Relaxed structures from a DFT study of Ta on As's site in As2Te3 (C2/m)

They can include metastable forms and reference structures, such as a clean host or a free molecule. Learned potentials proposed many of the starting structures, and made any amorphous part.

A periodic cell (As19TaTe30, charge +1, net moment 1 μB), relaxed in HSE06:
50
Lattice="-0.8559 0 9.9521 7.3066 -10.0542 0.0239 7.3066 10.0542 0.0239" pbc="T T T"
Te 5.454 1.854 0.155
Te 5.493 -2.103 0.274
Te 5.345 6.051 0.31
Te 5.329 -6.127 0.421
Te 12.633 0.005 0.44
As 10.092 -3.905 1.264
As 2.97 -2.131 1.335
As 3.088 1.853 1.43
As 10.137 0.03 1.489
As 10.123 3.988 1.47
Te 7.393 -0.054 2.62
Te 7.366 4.016 2.628
Te 7.5 -4.147 2.784
Te 7.567 8.052 2.769
Te 7.643 -8.077 2.862
Te 3.601 -4.098 3.313
Te 3.806 -0.1 3.346
Te 10.858 -1.997 3.417
Te 10.775 2.006 3.447
Te 3.856 4.039 3.466
As 8.262 1.989 4.118
As 8.388 -2.04 4.17
As 8.436 6.014 4.198
As 8.631 -6.117 4.342
As 1.361 -0.057 4.26
As 4.994 2.435 5.307
As 5.201 6.206 5.727
As 12.696 0.029 5.844
As 5.423 -6.048 5.88
As 5.133 -1.886 6.295
Te 10.206 0.006 6.607
Te 2.776 1.901 6.599
Te 10.223 3.962 6.611
Te 10.056 -3.978 6.665
Te 2.528 -2.048 6.652
Te 6.206 4.113 6.97
Te 6.308 0.386 7.208
Te 6.243 8.078 7.347
Te 6.323 -8.076 7.368
Te 6.283 -4.116 7.487
Ta 3.883 -0.242 8.239
As 3.551 4.148 8.53
As 3.601 -4.303 8.634
As 10.885 -1.915 8.598
As 10.831 1.902 8.596
Te 8.345 -1.975 9.619
Te 1.408 0.007 9.569
Te 8.33 1.938 9.603
Te 8.369 5.949 9.639
Te 8.425 -6.067 9.688

A periodic cell (As19TaTe30, charge -1, net moment 1 μB), relaxed in HSE06 with forces of up to 0.18 eV/Å left:
50
Lattice="-0.8559 0 9.9521 7.3066 -10.0542 0.0239 7.3066 10.0542 0.0239" pbc="T T T"
Te 5.468 1.864 0.141
Te 5.46 -2.06 0.273
Te 5.328 6.059 0.324
Te 5.321 -6.108 0.43
Te 12.603 -0.028 0.44
As 10.117 -4.04 1.371
As 2.964 -2.06 1.36
As 3.076 1.846 1.377
As 10.102 0.014 1.452
As 10.135 4.045 1.5
Te 7.36 -0.01 2.624
Te 7.382 4.08 2.614
Te 7.429 -4.102 2.695
Te 7.604 -8.071 2.756
Te 7.536 8.077 2.8
Te 3.755 4.082 3.329
Te 3.655 -4.089 3.362
Te 10.791 -1.989 3.424
Te 3.775 -0.075 3.356
Te 10.787 2.018 3.45
As 8.312 -2.032 4.147
As 8.272 2.04 4.094
As 8.595 -6.085 4.217
As 1.327 -0.015 4.236
As 8.487 6.038 4.209
As 5.275 2.398 5.476
As 5.129 6.223 5.69
As 12.614 0.028 5.83
As 5.429 -6.075 5.893
As 5.13 -1.819 6.369
Te 2.53 -2.033 6.572
Te 10.132 0.026 6.604
Te 2.918 1.908 6.576
Te 10.213 3.969 6.625
Te 10 -3.998 6.664
Te 6.249 4.248 7.048
Te 6.405 0.622 7.084
Te 6.322 -8.13 7.349
Te 6.193 8.072 7.29
Te 6.293 -4.183 7.485
Ta 3.945 -0.248 8.192
As 3.562 4.103 8.525
As 3.624 -4.277 8.642
As 10.811 -1.961 8.609
As 10.794 1.91 8.596
Te 1.438 -0.051 9.516
Te 8.418 -6.111 9.65
Te 8.329 1.989 9.617
Te 8.326 -2.004 9.652
Te 8.378 5.98 9.662

A periodic cell (As19TaTe30, charge -2), relaxed in HSE06:
50
Lattice="-0.8559 0 9.9521 7.3066 -10.0542 0.0239 7.3066 10.0542 0.0239" pbc="T T T"
Te 5.43 1.872 0.12
Te 5.504 -2.027 0.254
Te 5.302 6.036 0.318
Te 5.41 -6.107 0.386
Te 12.598 -0.082 0.429
As 3.023 1.828 1.325
As 10.13 -4.087 1.403
As 3.037 -2.06 1.375
As 10.104 -0.001 1.423
As 10.214 4.081 1.484
Te 7.428 -4.105 2.708
Te 7.382 0.017 2.657
Te 7.473 4.081 2.654
Te 7.593 -8.124 2.797
Te 7.592 8.04 2.802
Te 3.723 4.051 3.323
Te 3.718 -4.052 3.431
Te 10.769 -2.01 3.426
Te 3.798 -0.032 3.365
Te 10.866 1.992 3.477
As 8.354 2.039 4.119
As 8.569 -6.103 4.219
As 8.302 -2.037 4.169
As 1.357 -0.055 4.253
As 8.574 6.075 4.27
As 5.375 2.373 5.607
As 4.972 6.163 5.636
As 12.5 0.019 5.769
As 5.483 -6.164 5.853
As 4.942 -1.406 6.244
Te 2.929 1.931 6.54
Te 10.048 0.029 6.635
Te 10.266 3.951 6.642
Te 9.863 -4.025 6.675
Te 2.328 -2.106 6.789
Te 6.2 4.325 7.103
Te 6.325 -4.174 7.228
Te 6.494 0.6 7.203
Te 6.069 8.03 7.17
Te 6.306 -8.233 7.324
Ta 3.911 -0.224 8.137
As 3.51 4.083 8.535
As 3.782 -4.222 8.551
As 10.766 -1.97 8.585
As 10.839 1.946 8.604
Te 1.398 -0.096 9.527
Te 8.373 -6.116 9.649
Te 8.291 -1.992 9.674
Te 8.379 2.063 9.676
Te 8.497 5.974 9.654

A periodic cell (As19TaTe30, charge -3, net moment 1 μB), relaxed in HSE06:
50
Lattice="-0.8559 0 9.9521 7.3066 -10.0542 0.0239 7.3066 10.0542 0.0239" pbc="T T T"
Te 5.443 -1.916 0.115
Te 5.444 1.912 0.104
Te 5.386 -5.988 0.328
Te 5.386 6 0.324
Te 12.638 -0.003 0.394
As 2.973 -1.966 1.249
As 2.978 1.963 1.248
As 10.129 -0.001 1.381
As 10.234 -4.082 1.47
As 10.237 4.09 1.48
Te 7.561 -8.043 2.742
Te 7.468 -4.057 2.698
Te 7.445 0 2.726
Te 7.47 4.056 2.694
Te 7.558 8.043 2.752
Te 3.754 -0.001 3.265
Te 3.719 -4.007 3.405
Te 10.896 -2.013 3.45
Te 3.721 4.007 3.392
Te 10.898 2.017 3.452
As 8.55 -6.077 4.19
As 8.422 -2.036 4.182
As 1.345 -0.001 4.178
As 8.424 2.039 4.179
As 8.55 6.075 4.199
As 5.164 -5.988 5.758
As 12.675 0.005 5.846
As 5.161 5.994 5.751
As 5.05 -1.412 6.126
As 5.054 1.371 6.098
Te 2.44 -2.026 6.582
Te 10.189 0.006 6.599
Te 2.462 2.018 6.601
Te 10.008 -4.015 6.689
Te 10.011 4.015 6.695
Te 6.154 4.024 7.139
Te 6.159 -4.027 7.165
Te 6.174 -7.987 7.295
Te 6.157 7.994 7.299
Te 6.894 0.018 7.608
Ta 3.922 -0.016 7.965
As 3.612 -4.091 8.525
As 3.625 4.087 8.524
As 10.83 -1.996 8.581
As 10.836 2 8.597
Te 1.427 -0.004 9.441
Te 8.39 -6.016 9.64
Te 8.383 6.012 9.64
Te 8.338 -2.054 9.714
Te 8.354 2.068 9.72

A periodic cell (As19TaTe30, charge -4), relaxed in HSE06:
50
Lattice="-0.8559 0 9.9521 7.3066 -10.0542 0.0239 7.3066 10.0542 0.0239" pbc="T T T"
Te 5.455 -1.909 0.097
Te 5.456 1.911 0.096
Te 5.349 -5.977 0.318
Te 5.353 5.981 0.314
Te 12.63 -0.001 0.411
As 2.993 -1.948 1.23
As 2.993 1.953 1.227
As 10.098 -0.001 1.374
As 10.221 -4.118 1.476
As 10.218 4.125 1.478
Te 7.449 -4.091 2.736
Te 7.427 -0.006 2.74
Te 7.448 4.085 2.738
Te 7.559 -8.011 2.758
Te 7.556 8.007 2.757
Te 3.75 -0.003 3.244
Te 3.74 -3.998 3.401
Te 10.891 -2.03 3.443
Te 10.887 2.025 3.445
Te 3.745 3.994 3.4
As 8.576 -6.092 4.232
As 8.419 -2.042 4.177
As 1.341 0.003 4.162
As 8.417 2.041 4.176
As 8.573 6.094 4.234
As 5.143 -6.019 5.759
As 5.14 6.016 5.753
As 12.687 0.003 5.872
As 5.148 -1.358 6.13
As 5.143 1.362 6.128
Te 2.454 1.985 6.545
Te 2.456 -1.998 6.552
Te 10.201 0 6.586
Te 9.98 -4.015 6.696
Te 9.981 4.013 6.697
Te 6.141 -4.08 7.159
Te 6.145 4.081 7.156
Te 6.163 -7.98 7.321
Te 6.159 7.981 7.315
Te 6.944 0.001 7.625
Ta 3.975 0 7.957
As 3.569 -4.062 8.456
As 3.579 4.067 8.465
As 10.842 -2.015 8.613
As 10.845 2.022 8.624
Te 1.459 -0.002 9.404
Te 8.356 -6.028 9.631
Te 8.351 6.023 9.632
Te 8.346 -2.085 9.727
Te 8.348 2.08 9.729

A periodic cell (As19TaTe30, net moment 2 μB), relaxed in HSE06 with forces of up to 0.13 eV/Å left:
50
Lattice="-0.8559 0 9.9521 7.3066 -10.0542 0.0239 7.3066 10.0542 0.0239" pbc="T T T"
Te 5.451 1.844 0.188
Te 5.447 -2.07 0.302
Te 5.364 6.039 0.315
Te 5.314 -6.112 0.421
Te 12.622 0.003 0.441
As 10.131 -3.987 1.314
As 2.925 -2.081 1.366
As 3.068 1.87 1.439
As 10.136 0.008 1.483
As 10.116 4.012 1.486
Te 7.367 -0.055 2.622
Te 7.359 4.044 2.615
Te 7.486 -4.132 2.727
Te 7.624 -8.057 2.816
Te 7.508 8.074 2.762
Te 3.593 -4.117 3.342
Te 10.84 -2.002 3.419
Te 3.754 -0.098 3.363
Te 10.765 1.995 3.447
Te 3.822 4.013 3.424
As 8.362 -2.046 4.147
As 8.243 1.998 4.094
As 1.295 -0.04 4.233
As 8.426 6.026 4.186
As 8.636 -6.09 4.287
As 5.228 2.34 5.419
As 5.22 6.172 5.72
As 12.666 0.037 5.843
As 5.423 -6.031 5.899
As 5.112 -1.866 6.26
Te 2.531 -2.068 6.645
Te 10.179 0.006 6.603
Te 2.903 1.885 6.588
Te 10.226 3.974 6.619
Te 10.087 -4.009 6.666
Te 6.277 4.14 7.038
Te 6.35 0.451 7.151
Te 6.245 8.074 7.312
Te 6.328 -8.078 7.361
Te 6.276 -4.065 7.477
Ta 3.894 -0.238 8.239
As 3.588 4.087 8.537
As 10.873 -1.954 8.605
As 10.802 1.918 8.582
As 3.591 -4.254 8.66
Te 1.402 -0.014 9.58
Te 8.32 1.946 9.602
Te 8.44 -6.086 9.656
Te 8.364 -2.029 9.652
Te 8.356 5.973 9.657

A periodic cell (As19TaTe30), relaxed in HSE06:
50
Lattice="-0.8559 0 9.9521 7.3066 -10.0542 0.0239 7.3066 10.0542 0.0239" pbc="T T T"
Te 5.474 1.835 0.133
Te 5.466 -2.097 0.263
Te 5.341 6.062 0.33
Te 5.297 -6.131 0.448
Te 12.612 -0.012 0.449
As 10.108 -3.986 1.336
As 2.97 -2.092 1.343
As 3.115 1.847 1.406
As 10.118 0.003 1.487
As 10.099 4.002 1.492
Te 7.376 -0.048 2.633
Te 7.346 4.036 2.621
Te 7.455 -4.119 2.743
Te 7.629 -8.077 2.803
Te 7.556 8.063 2.762
Te 3.606 -4.102 3.329
Te 3.791 -0.1 3.35
Te 10.835 -2 3.426
Te 3.8 4.05 3.38
Te 10.765 2.005 3.452
As 8.252 2.007 4.111
As 8.358 -2.046 4.168
As 1.34 -0.037 4.238
As 8.434 6.026 4.196
As 8.625 -6.101 4.263
As 5.154 2.452 5.465
As 5.201 6.239 5.723
As 12.665 0.019 5.844
As 5.418 -6.085 5.901
As 5.173 -1.9 6.421
Te 2.561 -2.043 6.587
Te 10.171 0.009 6.603
Te 2.841 1.914 6.598
Te 10.206 3.95 6.625
Te 10.056 -3.988 6.665
Te 6.26 4.219 7.047
Te 6.314 0.574 7.053
Te 6.251 8.087 7.329
Te 6.326 -8.117 7.353
Te 6.298 -4.237 7.532
Ta 3.928 -0.261 8.185
As 3.568 4.145 8.545
As 3.596 -4.318 8.65
As 10.861 -1.938 8.6
As 10.801 1.891 8.604
Te 1.445 -0.03 9.533
Te 8.363 -2.01 9.643
Te 8.32 1.937 9.611
Te 8.44 -6.095 9.68
Te 8.347 5.948 9.653

A periodic cell (As19TaTe30, charge -2, net moment 2 μB), relaxed in HSE06 with forces of up to 0.17 eV/Å left:
50
Lattice="-0.8559 0 9.9521 7.3066 -10.0542 0.0239 7.3066 10.0542 0.0239" pbc="T T T"
Te 5.474 1.854 0.139
Te 5.462 -2.054 0.265
Te 5.312 6.065 0.319
Te 5.336 -6.119 0.43
Te 12.589 -0.029 0.428
As 10.095 -4.055 1.33
As 2.964 -2.074 1.34
As 3.076 1.827 1.394
As 10.092 0.006 1.455
As 10.137 4.028 1.488
Te 7.405 4.093 2.623
Te 7.444 -4.112 2.74
Te 7.385 -0.017 2.695
Te 7.626 -8.075 2.771
Te 7.554 8.058 2.803
Te 3.763 4.087 3.32
Te 3.674 -4.074 3.363
Te 10.818 -1.991 3.375
Te 3.786 -0.082 3.364
Te 10.795 2.018 3.446
As 8.283 2.05 4.112
As 8.607 -6.101 4.219
As 8.361 -2.057 4.183
As 1.34 -0.051 4.249
As 8.508 6.037 4.208
As 5.287 2.381 5.475
As 5.107 6.227 5.684
As 12.56 0.031 5.822
As 5.4 -6.059 5.884
As 5.08 -1.763 6.347
Te 2.489 -2.065 6.606
Te 10.08 0.035 6.604
Te 2.929 1.904 6.578
Te 10.195 3.986 6.628
Te 9.981 -4 6.656
Te 6.256 4.256 7.022
Te 6.447 0.649 7.115
Te 6.295 -8.127 7.324
Te 6.16 8.08 7.283
Te 6.293 -4.148 7.441
Ta 3.948 -0.234 8.161
As 10.77 -1.968 8.58
As 10.785 1.933 8.609
As 3.595 4.052 8.574
As 3.667 -4.25 8.67
Te 1.443 -0.049 9.518
Te 8.433 -6.145 9.628
Te 8.29 -1.993 9.644
Te 8.325 2.034 9.637
Te 8.397 5.989 9.648

A periodic cell (As19TaTe30, charge -2), relaxed in HSE06:
50
Lattice="-0.8559 0 9.9521 7.3066 -10.0542 0.0239 7.3066 10.0542 0.0239" pbc="T T T"
Te 5.47 1.858 0.09
Te 5.478 -2.053 0.246
Te 5.293 6.049 0.211
Te 5.406 -6.142 0.436
Te 12.627 -0.068 0.39
As 10.056 -3.992 1.211
As 2.968 -2.146 1.321
As 3.15 1.839 1.491
As 10.223 0.181 1.637
As 10.277 3.888 1.633
Te 7.383 4.123 2.533
Te 7.761 -8.064 2.828
Te 7.523 -4.106 2.842
Te 7.375 0.055 2.752
Te 7.652 8.089 2.863
Te 3.948 4.067 3.308
Te 3.749 -4.153 3.407
Te 10.891 -1.955 3.429
Te 3.943 -0.052 3.403
Te 10.913 2.008 3.431
As 8.441 -2.007 4.228
As 8.547 5.996 4.187
As 8.778 -6.101 4.289
As 1.496 -0.007 4.336
As 7.679 2.19 4.292
As 5.316 2.293 5.233
As 5.082 6.176 5.622
As 12.481 -0.024 5.774
As 5.403 -6.057 5.896
As 5.04 -1.832 6.407
Te 2.412 -2.012 6.528
Te 9.953 -4.033 6.588
Te 10.007 0.051 6.638
Te 2.682 1.815 6.717
Te 10.188 3.969 6.666
Te 6.227 4.148 6.905
Te 6.321 0.533 7.054
Te 6.247 -8.188 7.273
Te 6.111 8.05 7.251
Te 6.356 -4.205 7.484
Ta 3.802 -0.21 8.145
As 3.535 3.992 8.481
As 10.753 -1.943 8.582
As 10.799 1.909 8.568
As 3.688 -4.309 8.709
Te 8.277 -2.035 9.634
Te 8.423 -6.153 9.678
Te 1.411 -0.085 9.659
Te 8.359 2.003 9.664
Te 8.43 6.002 9.661

A periodic cell (As19TaTe30, charge +2), relaxed in DD-RSH-CAM:
50
Lattice="-0.8559 0 9.9521 7.3066 -10.0542 0.0239 7.3066 10.0542 0.0239" pbc="T T T"
Te 5.519 -2.004 0.242
Te 5.524 1.968 0.229
Te 5.381 -6.121 0.368
Te 5.387 6.097 0.353
Te 12.671 -0.009 0.479
As 10.13 -3.871 1.355
As 10.127 3.87 1.37
As 3.082 -2.163 1.494
As 10.148 0 1.49
As 3.093 2.113 1.498
Te 7.326 -0.017 2.534
Te 7.421 -4.11 2.667
Te 7.399 4.069 2.651
Te 7.632 8.017 2.847
Te 7.656 -8.049 2.854
Te 3.716 -4.063 3.434
Te 3.805 -0.03 3.43
Te 10.774 -2.013 3.485
Te 10.758 1.99 3.486
Te 3.75 4.016 3.47
As 8.236 -2.021 4.107
As 8.221 1.99 4.105
As 1.342 -0.022 4.323
As 8.521 6.021 4.334
As 8.544 -6.063 4.361
As 5.029 2.158 5.487
As 5.088 -2.152 5.566
As 5.319 6.115 5.749
As 5.358 -6.121 5.774
As 12.747 -0.004 5.832
Te 10.135 -3.965 6.647
Te 10.247 -0.008 6.582
Te 10.165 3.944 6.638
Te 2.681 -2.015 6.679
Te 2.662 1.973 6.67
Te 5.978 -0.012 7.033
Te 6.265 -4.034 7.133
Te 6.238 4.012 7.066
Te 6.331 8.045 7.343
Te 6.341 -8.067 7.359
As 3.596 -4.25 8.547
Ta 3.591 -0.019 8.511
As 3.595 4.228 8.539
As 10.948 -1.903 8.591
As 10.949 1.894 8.598
Te 8.391 -1.973 9.6
Te 8.393 1.949 9.6
Te 8.444 -6.022 9.704
Te 1.246 -0.005 9.711
Te 8.432 5.982 9.68

A periodic cell (As19TaTe30, charge +1, net moment 1 μB), relaxed in DD-RSH-CAM:
50
Lattice="-0.8559 0 9.9521 7.3066 -10.0542 0.0239 7.3066 10.0542 0.0239" pbc="T T T"
Te 5.466 1.863 0.159
Te 5.501 -2.1 0.274
Te 5.354 6.052 0.316
Te 5.344 -6.134 0.429
Te 12.644 0.006 0.448
As 10.076 -3.909 1.273
As 2.953 -2.131 1.346
As 3.078 1.874 1.449
As 10.125 0.027 1.491
As 10.113 3.985 1.473
Te 7.383 -0.056 2.623
Te 7.352 4.018 2.614
Te 7.481 -4.143 2.776
Te 7.569 8.052 2.772
Te 7.647 -8.076 2.862
Te 3.609 -4.098 3.32
Te 10.862 -2.005 3.424
Te 3.824 -0.104 3.356
Te 10.774 2.01 3.461
Te 3.871 4.047 3.456
As 8.248 1.996 4.127
As 8.38 -2.046 4.185
As 8.431 6.013 4.217
As 1.368 -0.057 4.282
As 8.629 -6.111 4.356
As 5.007 2.41 5.298
As 5.201 6.192 5.711
As 12.709 0.025 5.83
As 5.435 -6.039 5.864
As 5.133 -1.867 6.283
Te 10.208 0.004 6.586
Te 2.763 1.902 6.593
Te 10.221 3.961 6.597
Te 10.042 -3.978 6.656
Te 2.508 -2.056 6.65
Te 6.206 4.095 6.984
Te 6.324 0.395 7.206
Te 6.332 -8.073 7.37
Te 6.252 8.066 7.35
Te 6.295 -4.102 7.489
Ta 3.871 -0.234 8.241
As 3.564 4.139 8.524
As 3.618 -4.297 8.631
As 10.895 -1.917 8.591
As 10.847 1.905 8.586
Te 8.334 -1.97 9.609
Te 1.402 0.009 9.573
Te 8.318 1.934 9.589
Te 8.359 5.946 9.627
Te 8.409 -6.074 9.682

A periodic cell (As19TaTe30), relaxed in DD-RSH-CAM:
50
Lattice="-0.8559 0 9.9521 7.3066 -10.0542 0.0239 7.3066 10.0542 0.0239" pbc="T T T"
Te 5.485 1.839 0.141
Te 5.491 -2.089 0.283
Te 5.343 6.058 0.328
Te 5.316 -6.143 0.444
Te 12.612 -0.016 0.449
As 10.089 -3.976 1.329
As 2.975 -2.099 1.365
As 3.102 1.864 1.422
As 10.103 0.008 1.498
As 10.096 4.006 1.481
Te 7.345 4.044 2.613
Te 7.445 -4.129 2.75
Te 7.363 -0.044 2.66
Te 7.633 -8.08 2.802
Te 7.56 8.054 2.757
Te 3.625 -4.101 3.336
Te 10.833 -2.008 3.425
Te 3.803 -0.103 3.373
Te 3.818 4.047 3.392
Te 10.78 2.012 3.461
As 8.252 2.02 4.127
As 8.352 -2.053 4.194
As 8.438 6.028 4.217
As 8.613 -6.11 4.295
As 1.34 -0.048 4.256
As 5.138 2.445 5.418
As 5.176 6.222 5.69
As 12.641 0.014 5.812
As 5.457 -6.07 5.881
As 5.186 -1.862 6.429
Te 2.546 -2.035 6.59
Te 10.143 0.008 6.587
Te 2.825 1.905 6.594
Te 10.228 3.962 6.603
Te 10.021 -3.998 6.656
Te 6.241 4.199 7.038
Te 6.336 0.584 7.066
Te 6.323 -8.131 7.344
Te 6.228 8.076 7.314
Te 6.348 -4.228 7.542
Ta 3.936 -0.253 8.195
As 3.567 4.126 8.536
As 3.636 -4.3 8.643
As 10.854 -1.944 8.592
As 10.813 1.9 8.589
Te 1.455 -0.026 9.538
Te 8.336 -2.009 9.64
Te 8.305 1.942 9.604
Te 8.362 5.953 9.63
Te 8.417 -6.113 9.68

A periodic cell (As19TaTe30, charge -1, net moment 1 μB), relaxed in DD-RSH-CAM:
50
Lattice="-0.8559 0 9.9521 7.3066 -10.0542 0.0239 7.3066 10.0542 0.0239" pbc="T T T"
Te 5.476 1.854 0.149
Te 5.472 -2.053 0.29
Te 5.34 6.057 0.325
Te 5.338 -6.113 0.427
Te 12.612 -0.025 0.439
As 10.109 -4.026 1.366
As 2.952 -2.07 1.381
As 3.064 1.871 1.394
As 10.097 0.012 1.461
As 10.125 4.038 1.489
Te 7.354 -0.011 2.631
Te 7.373 4.083 2.606
Te 7.428 -4.112 2.692
Te 7.616 -8.064 2.761
Te 7.535 8.074 2.794
Te 3.774 4.065 3.348
Te 3.651 -4.098 3.361
Te 10.794 -1.991 3.434
Te 3.783 -0.074 3.366
Te 10.792 2.019 3.461
As 8.259 2.045 4.103
As 8.592 -6.086 4.248
As 8.306 -2.035 4.159
As 8.474 6.038 4.23
As 1.324 -0.022 4.257
As 5.275 2.394 5.444
As 5.121 6.208 5.664
As 12.619 0.028 5.808
As 5.454 -6.06 5.875
As 5.12 -1.8 6.381
Te 2.494 -2.029 6.571
Te 10.127 0.025 6.587
Te 2.909 1.905 6.57
Te 10.231 3.976 6.611
Te 9.985 -4.004 6.657
Te 6.244 4.233 7.045
Te 6.405 0.613 7.08
Te 6.325 -8.125 7.342
Te 6.19 8.058 7.278
Te 6.319 -4.164 7.482
Ta 3.951 -0.243 8.196
As 3.569 4.092 8.525
As 3.644 -4.259 8.638
As 10.824 -1.962 8.595
As 10.81 1.92 8.582
Te 1.443 -0.042 9.529
Te 8.399 -6.108 9.649
Te 8.317 1.989 9.61
Te 8.37 5.978 9.646
Te 8.313 -2.009 9.654

A periodic cell (As19TaTe30, charge -2), relaxed in DD-RSH-CAM with forces of up to 0.11 eV/Å left:
50
Lattice="-0.8559 0 9.9521 7.3066 -10.0542 0.0239 7.3066 10.0542 0.0239" pbc="T T T"
Te 5.444 1.873 0.122
Te 5.51 -2.027 0.265
Te 5.315 6.039 0.323
Te 5.424 -6.116 0.397
Te 12.61 -0.079 0.435
As 3.014 1.845 1.339
As 10.116 -4.078 1.407
As 3.02 -2.065 1.394
As 10.091 0.003 1.429
As 10.201 4.071 1.488
Te 7.458 4.088 2.642
Te 7.416 -4.107 2.703
Te 7.371 0.016 2.661
Te 7.596 -8.125 2.797
Te 7.589 8.04 2.795
Te 3.744 4.042 3.331
Te 3.722 -4.051 3.439
Te 10.775 -2.008 3.437
Te 3.809 -0.04 3.379
Te 10.872 2.002 3.48
As 8.339 2.047 4.125
As 8.568 -6.104 4.237
As 8.296 -2.041 4.186
As 1.356 -0.062 4.273
As 8.568 6.079 4.29
As 5.388 2.373 5.581
As 4.962 6.156 5.61
As 5.498 -6.145 5.841
As 12.504 0.026 5.753
As 4.953 -1.428 6.233
Te 2.926 1.92 6.54
Te 10.042 0.029 6.619
Te 10.265 3.952 6.631
Te 9.846 -4.023 6.669
Te 2.313 -2.103 6.79
Te 6.203 4.319 7.104
Te 6.334 -4.132 7.223
Te 6.501 0.58 7.196
Te 6.071 8.022 7.162
Te 6.311 -8.225 7.331
Ta 3.913 -0.226 8.147
As 3.524 4.081 8.531
As 3.788 -4.224 8.559
As 10.782 -1.971 8.577
As 10.852 1.941 8.597
Te 1.395 -0.094 9.523
Te 8.361 -6.114 9.64
Te 8.488 5.973 9.64
Te 8.286 -1.998 9.67
Te 8.363 2.059 9.658

A periodic cell (As19TaTe30, charge -3, net moment 1 μB), relaxed in DD-RSH-CAM:
50
Lattice="-0.8559 0 9.9521 7.3066 -10.0542 0.0239 7.3066 10.0542 0.0239" pbc="T T T"
Te 5.457 -1.914 0.122
Te 5.459 1.911 0.112
Te 5.4 -5.994 0.341
Te 5.4 6.005 0.336
Te 12.647 -0.004 0.403
As 2.962 -1.971 1.268
As 2.967 1.968 1.267
As 10.114 -0.001 1.39
As 10.224 -4.078 1.477
As 10.226 4.085 1.485
Te 7.557 -8.042 2.736
Te 7.452 -4.059 2.687
Te 7.439 -0.001 2.735
Te 7.454 4.059 2.684
Te 7.554 8.041 2.746
Te 3.764 -0.001 3.277
Te 3.73 -4.002 3.41
Te 3.731 4.002 3.399
Te 10.901 -2.014 3.457
Te 10.902 2.019 3.458
As 8.542 -6.076 4.206
As 8.415 -2.043 4.2
As 1.342 -0.001 4.199
As 8.416 2.046 4.196
As 8.543 6.074 4.215
As 5.158 -5.975 5.733
As 5.155 5.979 5.725
As 12.692 0.005 5.833
As 5.061 -1.418 6.114
As 5.063 1.384 6.09
Te 2.432 -2.021 6.575
Te 10.193 0.006 6.581
Te 2.449 2.015 6.59
Te 9.995 -4.019 6.684
Te 9.999 4.019 6.691
Te 6.162 4.003 7.133
Te 6.167 -4.007 7.158
Te 6.181 -7.975 7.297
Te 6.166 7.981 7.298
Te 6.914 0.013 7.589
Ta 3.923 -0.012 7.972
As 3.626 -4.094 8.531
As 3.636 4.09 8.528
As 10.842 -1.993 8.575
As 10.849 1.997 8.59
Te 1.415 -0.004 9.435
Te 8.381 -6.015 9.63
Te 8.375 6.011 9.629
Te 8.326 -2.058 9.702
Te 8.34 2.068 9.708

A periodic cell (As19TaTe30, charge -4), relaxed in DD-RSH-CAM:
50
Lattice="-0.8559 0 9.9521 7.3066 -10.0542 0.0239 7.3066 10.0542 0.0239" pbc="T T T"
Te 5.47 -1.907 0.112
Te 5.47 1.908 0.109
Te 5.366 -5.98 0.326
Te 5.369 5.986 0.324
Te 12.645 -0.002 0.421
As 2.982 -1.948 1.259
As 2.982 1.953 1.258
As 10.085 -0.001 1.376
As 10.208 -4.108 1.479
As 10.204 4.112 1.482
Te 7.553 -8.007 2.745
Te 7.442 -4.089 2.727
Te 7.44 4.086 2.729
Te 7.549 8.004 2.743
Te 7.423 -0.006 2.755
Te 3.76 -0.003 3.266
Te 3.756 -3.99 3.412
Te 10.889 -2.031 3.449
Te 3.761 3.989 3.412
Te 10.887 2.028 3.45
As 8.574 -6.092 4.238
As 8.407 -2.049 4.202
As 1.332 0.003 4.182
As 8.405 2.049 4.199
As 8.571 6.096 4.24
As 5.132 -5.99 5.727
As 5.127 5.986 5.721
As 12.722 0.003 5.862
As 5.141 -1.384 6.119
As 5.138 1.386 6.118
Te 2.447 -1.987 6.532
Te 2.445 1.976 6.527
Te 10.214 0.001 6.559
Te 9.967 -4.026 6.695
Te 9.971 4.023 6.696
Te 6.149 4.052 7.148
Te 6.145 -4.05 7.152
Te 6.172 -7.951 7.315
Te 6.17 7.952 7.306
Te 6.959 0.001 7.595
Ta 3.98 0 7.96
As 3.58 -4.068 8.486
As 3.588 4.072 8.493
As 10.856 -2.005 8.602
As 10.857 2.009 8.612
Te 1.452 -0.001 9.405
Te 8.343 -6.032 9.626
Te 8.339 6.026 9.628
Te 8.335 -2.083 9.707
Te 8.336 2.079 9.708

A periodic cell (As19TaTe30, net moment 2 μB), relaxed in DD-RSH-CAM:
50
Lattice="-0.8559 0 9.9521 7.3066 -10.0542 0.0239 7.3066 10.0542 0.0239" pbc="T T T"
Te 5.466 1.848 0.191
Te 5.459 -2.069 0.306
Te 5.377 6.039 0.322
Te 5.326 -6.121 0.43
Te 12.633 0.006 0.448
As 10.119 -3.986 1.319
As 2.911 -2.088 1.379
As 10.123 0.006 1.486
As 3.057 1.885 1.451
As 10.103 4.007 1.486
Te 7.358 -0.059 2.62
Te 7.344 4.049 2.601
Te 7.474 -4.136 2.722
Te 7.629 -8.053 2.818
Te 7.507 8.077 2.761
Te 3.6 -4.117 3.344
Te 10.844 -2.008 3.428
Te 3.771 -0.104 3.373
Te 3.846 4.016 3.422
Te 10.759 2.001 3.462
As 8.22 2.003 4.104
As 8.355 -2.052 4.161
As 8.42 6.024 4.201
As 8.637 -6.088 4.308
As 1.299 -0.041 4.253
As 5.228 2.339 5.394
As 5.218 6.166 5.706
As 12.679 0.035 5.827
As 5.437 -6.023 5.884
As 5.114 -1.85 6.251
Te 2.511 -2.068 6.646
Te 10.18 0.004 6.586
Te 2.892 1.882 6.585
Te 10.226 3.976 6.605
Te 10.071 -4.007 6.66
Te 6.277 4.127 7.044
Te 6.364 0.441 7.151
Te 6.253 8.066 7.318
Te 6.334 -8.076 7.366
Te 6.289 -4.054 7.482
Ta 3.888 -0.232 8.247
As 3.598 4.083 8.53
As 10.885 -1.951 8.6
As 10.818 1.92 8.575
As 3.607 -4.251 8.656
Te 8.353 -2.024 9.644
Te 1.398 -0.011 9.572
Te 8.305 1.938 9.587
Te 8.346 5.971 9.644
Te 8.425 -6.091 9.651
